Computed values

According to DFT-PBEsol, the 1T-PdSe2 (11-20) surface (P-3m1, No. 164) (5.6 Å film) has a density of states within about 0.2 eV of the Fermi level of 0.327 states/eV per atom. At the HSEsol level, P replacing O (P_O) (4-fold site) in gamma-Ba4Ta2O9 (P63/m, No. 176) (1 in 18) shows a calculated widest gap near the Fermi level of 2.029 eV, a calculated gap between filled and empty levels of 1.331 eV and a net spin moment of the cell of 1 μB. According to DFT (LDA), neutral Se on the Te site (Se_Te) (site 1 of 4) in Mo2VSe2Te4 (P3m1, No. 156) (36-atom cell) (remark: doubtful: the moment doesn't fit the electron count, so bands are partly filled on this k-mesh) has a net spin moment of the cell of 2.929 μB and a largest spin moment on one atom of 0.739 μB. According to DFT-PBEsol, Ta4CrMn (Amm2) has a formation energy of -0.03 eV per atom. At the DFT (LDA) level, the (110) surface of MgY2Ag (P4/mmm) (13.0 Å film) shows a density of states within about 0.2 eV of the Fermi level of 1.217 states/eV per atom. According to DFT-r2SCAN, a neutral O vacancy (V_O) (site 3 of 8) in Ag2Te3Mo3O16 (C2, No. 5) (24-atom cell) has a net spin moment of the cell of 2 μB. At the optPBE-vdW level, Ta5Si3 (Fmmm, No. 69) shows a density of states within about 0.4 eV of the Fermi level of 0.364 states/eV per atom. At the DFT-HSE06 level, the (110) surface of TiNbMoAl (P4mm) (9.2 Å film) shows a density of states within about 0.2 eV of the Fermi level of 0.556 states/eV per atom. At the DFT-PBEsol level, Te replacing Se (Te_Se) (next to 1 Au and 3 Ni) in AuNi5Se8 (I-4m2, No. 119) (1 in 16) shows a density of states within about 0.4 eV of the Fermi level of 0.620 states/eV per atom. At the EAM (force field) level, Ta3WMo8 (Immm, No. 71) shows a volume of 16.2 Å³ per atom. According to DFT (LDA), CrRu2 (P63/mmc) (remark: doubtful: it includes the strain energy of another functional's geometry) has a formation energy of 0.07 eV per atom. According to DFT-r2SCAN, neutral S on the As site (S_As) in La6As2SeS3 (C2/m, No. 12) (36-atom cell) has a mean outward shift of the defect site's first shell of neighbours of -0.019 Å and a largest shift of a host atom of 0.027 Å. At the MGGAC level, Sb replacing Bi (Sb_Bi) (next to 6 Hf) in Hf3TiBi2P2 (P3m1, No. 156) (1 in 8) shows a density of states within about 0.4 eV of the Fermi level of 0.319 states/eV per atom. According to EAM (force field), TaW3Mo8 (Immm) (remark: without LO-TO splitting) has a highest zone-center phonon frequency of 274 cm⁻¹. According to DFT-PBEsol, NbWRh2Ni4 (Cmmm, No. 65) has a density of states within about 0.4 eV of the Fermi level of 0.926 states/eV per atom and an energy of mixing from WRhNi2 and NbRhNi2 in the P4/mmm structure of 6.404 meV/atom. According to DFT (LDA), Y2Ni2Al3Ga (Cm, No. 8) (remark: doubtful: it includes the strain energy of another functional's geometry) has a formation energy of -0.68 eV per atom. According to DFT-PBEsol, the Ta4CS5 (100) surface (C2/m, No. 12) (21.9 Å film) has a work function of 4.18 eV. At the BEEF-vdW level, Ti2TaGe2 (P4/mbm) shows a density of states within about 0.4 eV of the Fermi level of 0.514 states/eV per atom. At the DFT-PBEsol level, Pt10LiPdAg4 (Cmmm, No. 65) (remark: doubtful: it relaxed to a cell whose proportions differ from the given one's by over 8%) shows a volume of 15.1 Å³ per atom. According to DFT-PBEsol, the Ir4CoAl5 (101) surface (P4/mmm, No. 123) (11.6 Å film) has a work function of 4.22 eV. According to r2SCAN+SOC, the Ca2MgSbBi (010) surface (Cmc21, No. 36) (8.7 Å film) (remark: doubtful: it includes the strain energy of another functional's geometry) has a surface energy of 0.61 J/m². According to DFT-HSE06, the (100) surface of Zn2GaPN4 (I-4) (6.7 Å film) (remark: doubtful: it includes the strain energy of another functional's geometry) has a surface energy of 3.01 J/m². According to BEEF-vdW, a neutral N vacancy (next to 2 Al, 1 Ga and 1 In) in In3GaAl4N8 (P-4) (32-atom cell, from the pure elements) (remark: doubtful: it includes the strain energy of another functional's geometry) has a formation energy of 3.47 eV. According to DFT-r2SCAN, Pd2B (Pnnm, No. 58) has a lattice constant a of 4.706 Å, a lattice constant b of 5.142 Å and a lattice constant c of 3.145 Å. When it is measured, a = 4.692, b = 5.127, c = 3.11 Å (diffraction, on the paper's own axes). According to PET-MAD-S 1.6 (machine-learned potential), Ag2BiSbF8 (I4/mmm, No. 139) has an elastic Debye temperature of 297.6 K. According to DFT-HSE06, the (010) surface of K2BC3N3 (Fdd2) (10.0 Å film) has a mean distance to the nearest neighbour of 1.572 Å, a distance between the film's outermost nuclei of 8.956 Å and a shortest distance between two atoms of 1.168 Å. According to r2SCAN+D3(BJ), a sheet of Ga2SeS (R3m) (2 layers) has a cleavage energy of 0.27 J/m². According to DFT (LDA), the (001) surface of Nb2Mo (I4/mmm) (19.4 Å film) has a calculated band gap of 0.00 eV. At the DFT-r2SCAN level, the neutral Cs self-interstitial (Cs_i) in Cs2AuMnBr6 (I4/mmm, No. 139) (30-atom cell) shows a net spin moment of the cell of 13 μB and a largest spin moment on one atom of 4.234 μB. At the DFT-HSE06 level, the In2Ga2AlSb5 (100) surface (I-4m2, No. 119) (8.9 Å film) shows a calculated band gap of 1.16 eV. According to DFT-r2SCAN, the neutral Hf self-interstitial (Hf_i) in Sc14HfTi (Amm2, No. 38) (32-atom cell) has a density of states within about 0.4 eV of the Fermi level of 1.379 states/eV per atom. At the DFT-PBEsol level, the (100) surface of LiFeCl4 (I-4) (11.1 Å film) shows a calculated band gap of 0.93 eV.